Calculated properties

Compound	Symmetry	Case	experiment	Method	Remark	Result
carobbiite (KF)	-	-	volume = 19.11 Å³/atom (diffraction)	DFT-PBEsol	-	atomic volume 19 A^3/atom
HgZn4Se3Te2	R3m	-	-	DFT-PBEsol	doubtful: the k-mesh, or the interpolation on it, may be too coarse	cell parameter a 4.213 Å; unit-cell edge length c 50.82 Å; calculated density 6.085 g/cm³; average nearest-neighbor distance ⟨d_NN⟩ 2.506 Å; mean nearest-neighbour (NN) distance of selenium for a coordination number of 4 2.502 Å
Ta4Zr3C7	C2/m	-	-	PET-OMat-S (machine-learned potential)	-	ΔE_f -0.8 eV per atom
Al2Ba3Si2	Immm	(010) facet, 7.7 Å slab	-	DFT-PBE	-	γ_surf 0.7 J/m^2
ordered Na0.5Li0.5AlO2	C2/m	-	-	DFT-PBEsol	-	cell parameter a 10.23 Å; b 2.844 Å; unit-cell edge length c 4.937 Å
PbBi	P4/mmm	(110) surface, 7.3 Å film	-	DFT-PBEsol	-	electronic density of states near the Fermi level (within about 0.2 eV) 0.582 states/eV per atom
rutile TiO2	-	(100) facet, 11.5 Å slab	TiO2 (P42/mnm): ionisation energy = 8 eV ((110) face)	DFT (LDA)	-	VBM depth below vacuum 7.8 eV
ordered Al0.625In0.25Ga0.125As	I-4m2	-	-	DFT-PBEsol	-	electron band mass 0.09 m_0
InGa5N6	P3m1	C substituting for N (site 2 of 6), 16.7% C	-	DFT-PBEsol	doubtful	total spin moment m_s of the cell 0.056 μB; maximum local spin moment 0.017 μB
Cs4Br3Cl	Im-3m	-	-	DFT-PBEsol	-	calculated density 4.511 g/cm³; average nearest-neighbor distance ⟨d_NN⟩ 3.640 Å; cell parameter a 8.406 Å; mean nearest-neighbour (NN) distance of chlorine for a coordination number of 8 3.640 Å; mean nearest-neighbour (NN) distance of bromine for a coordination number of 8 3.640 Å
Mg3P2	P-3m1	(11-20) facet, 12.4 Å slab	-	HSE06@PBE	-	E_vac − E_CBM 3.1 eV
MgGeO3	C2/m	(001) facet, 11.8 Å slab	-	DFT-PBE	-	VBM depth below vacuum 7.0 eV
ordered TiNCl0.5Br0.5	R3m	Te on the Cl site (Te_Cl), 1-in-4 replacement	-	PBE+D3(BJ)	doubtful: the moment doesn't fit the electron count, so bands are partly filled on this k-mesh	total spin moment m_s of the cell 0.719 μB; maximum local spin moment 0.233 μB
AuMg3	P63/mmc	(0001) facet, 17.2 Å slab	-	LDA+SOC	doubtful: it includes the strain energy of another functional's geometry	γ_surf 1.0 J/m^2
ordered Hf0.25Zr0.25Ti0.5N	I-4m2	vanadium on the Ti site (site 1 of 2), 1-in-8 replacement	-	DFT-PBEsol	-	ΔE_sub 1.7 eV
BiSb	R3m	(11-20) facet, 11.0 Å slab	-	TPSS	-	E_vac − E_CBM 4.2 eV
GaAlAs2	Pmc21	(010) surface, 20.8 Å film	-	PBEsol+D3(BJ)	-	VBM depth below vacuum 5.1 eV
ordered Sn0.5Ge2Si0.5N4	Pm	neutral interstitial Cu atom (Cu_i), 28-atom supercell, referenced to the pure elements	-	DFT-PBEsol	-	E_f 2.2 eV
ScAlTa2O8	Imm2	-	-	RPBE	-	calculated widest band gap in the vicinity of the Fermi level 2.682 eV; calculated energy gap between occupied and unoccupied states 2.682 eV
Al2TaTi5C4	P3m1	Zn on the Al site (Zn_Al) (next to 6 Al, 3 Ta and 3 Ti), x_Zn = 25%	-	RPBE	-	electronic density of states near the Fermi level (within about 0.4 eV) 0.360 states/eV per atom
TiNbRu4Al2	R-3m	-	-	DFT-PBE	-	cell parameter a 4.342 Å; unit-cell edge length c 21.25 Å
Si3C	R3m	(11-20) facet, 9.9 Å slab	-	WC	-	γ_surf 1.0 J/m^2
rock-salt YSb	Fm-3m	-	-	WC	-	electronic density of states near the Fermi level (within about 0.4 eV) 0.167 states/eV per atom
rhombohedral graphite (C)	R-3m	sheet, 3 layers	-	LDA (VWN)	doubtful: it includes the strain energy of another functional's geometry	energy of cleavage 0.2 J/m^2
PdTa2S6	C2/m	two-dimensional (2D) nanosheet, 2 ML	-	PBE+D3(BJ)	-	electronic density of states near the Fermi level (within about 0.2 eV) 0.150 states/eV per atom
Al4Ni3	C2/m	(001) facet, 4.5 Å slab	-	vdW-DF-cx	doubtful: it includes the strain energy of another functional's geometry	γ_surf 1.9 J/m^2
bcc K	-	(111) facet, 16.8 Å slab	K (bcc, Im-3m): mean surface energy = 0.149 J/m²	RPBE	doubtful: it includes the strain energy of another functional's geometry	γ_surf 0.1 J/m^2
SnSi5	Imm2	(010) facet, H-terminated 17.8 Å slab	-	hybrid DFT (HSE06)	-	calculated E_g 1.1 eV
Mo2CoW	C2/m	-	-	MACE-MPA-0 (machine-learned potential)	-	bulk modulus 246 GPa
NbMoS4	Cm	Bi substituting for S (site 1 of 4), 1 in 24	-	PET-MAD-S 1.6 (machine-learned potential)	doubtful: it includes the strain energy of another functional's geometry	ΔE_sub 2.0 eV
beta-AlCo	-	-	-	DFT (LDA)	doubtful	electronic density of states near the Fermi level (within about 0.4 eV) 0.434 states/eV per atom
Ta2Nb4AsP5	Cm	neutral Nb-on-Ta antisite (site 2 of 2), 36-atom cell	-	HSE03	-	calculated energy gap between occupied and unoccupied states 0.091 eV